Calculated properties

Crystal & Symmetry & Case & experiment & Method & Mean atomic volume [Å^3/atom] \\
\hline
CdPb$_{3}$Sn$_{2}$S$_{6}$ & Pm, #6 & - & - & PBEsol & 24.2 \\
SrCaPtZn & F$\bar{4}$3m, #216 & - & - & PET-MAD-S 1.6 (machine-learned potential) & 24.3 \\
InAl$_{2}$As$_{3}$ & Imm2, #44 & -2.4% biaxial strain in the (001) plane & - & GFN1-xTB (tight binding) & 22.4 \\
MnRh & Pm$\bar{3}$m, #221 & +1.6% biaxial strain in the (110) plane & unstrained MnRh (Pm-3m): volume = 14.10 Å³/atom (diffraction) & PBEsol & 13.6 \\
Sr$_{3}$Se$_{2}$Te & P$\bar{3}$m1, #164 & - & - & PET-OMat-S+D3(BJ) (machine-learned potential) & 32.1 \\
BaNiSn$_{3}$ & I4mm, #107 & -2% biaxial strain in the (001) plane & - & PET-OMAD-S (machine-learned potential) & 24.3 \\
SbB$_{3}$P$_{2}$As$_{2}$ & P3m1, #156 & - & - & r²SCAN & 15.9 \\
WTi$_{5}$ & R32, #155 & - & - & EAM (force field) & 17.7 \\
AuCu2Sn & I-4m2 & - & - & PBEsol & 15.4 \\
ruthenium(VIII) oxide & C2/c, #15 & at 3 GPa & - & MACE-MPA-0+D3(BJ) (machine-learned potential) & 14.1 \\
TiNb5 & Cmmm & at 7.5 GPa & - & r²SCAN & 17.1 \\
LaScNi$_{2}$Sn$_{2}$ & P$\bar{3}$m1, #164 & at 1 GPa & - & OFR2 & 20.3 \\
gallium(III) arsenide & - & - & volume = 22.59 Å³/atom (diffraction) & PBEsol & 22.7 \\
full-Heusler Ba$_{2}$AuSb & - & - & - & PET-OMAD-S (machine-learned potential) & 33.6 \\
BVO$_{4}$ & I$\bar{4}$, #82 & - & - & SCAN & 14.2 \\
TaGe2 & I4/mmm & - & TaGe2 (P6222): volume = 15.79 Å³/atom (diffraction) & HISS+SOC & 15.8 \\
V$_{6}$PtNi & Pm$\bar{3}$, #200 & - & - & PET-OMat-S (machine-learned potential) & 13.4 \\
MgAc$_{2}$O$_{4}$ & I4/mmm, #139 & - & - & HSE06 & 14.5 \\
copper zinc silicon sulfide & Pmn2$_{1}$, #31 & - & volume = 18.26 Å³/atom (296 K, diffraction) & PET-MAD-S 1.6 (machine-learned potential) & 17.9 \\
TaVPt$_{6}$ & Cmmm, #65 & - & - & TM & 15.0 \\
ScAl$_{2}$N$_{3}$ & Cmc2$_{1}$, #36 & - & - & PBEsol & 11.4 \\
BaSiN$_{2}$ & I$\bar{4}$2d, #122 & +1.6% biaxial strain in the (110) plane & unstrained BaSiN2 (Cmce): volume = 15.09 Å³/atom (150 K, diffraction) & r²SCAN & 14.6 \\
Eu4Sb2O & I4/mmm & - & - & r²SCAN & 28.3 \\
AgAu2TeSe3I & Cm & +3% uniaxial strain along [001] & - & PBEsol & 27.1 \\
Na3NbS2Se2 & Fmm2 & - & - & r²SCAN & 24.6 \\
Ba$_{2}$F$_{5}$ & Ibam, #72 & - & - & PET-MAD-S 1.6 (machine-learned potential) & 16.9 \\
HgZn$_{5}$Se$_{6}$ & C222, #21 & - & - & r²SCAN & 23.7 \\
Ba$_{2}$CaB$_{2}$S$_{6}$ & C2/m, #12 & - & - & PBEsol & 23.2 \\
W$_{2}$Pt & I4/mcm, #140 & - & - & AM05 & 16.0 \\
hexagonal zirconium monoxide & - & - & ZrO (Fm-3m): volume = 12.33 Å³/atom (diffraction) & LAK & 13.3 \\
Hf$_{3}$TiPb$_{2}$ & Fmm2, #42 & - & - & WC & 21.9 \\
W$_{4}$Si$_{7}$Ge & Imm2, #44 & - & - & PET-OMAD-S (machine-learned potential) & 13.6 \\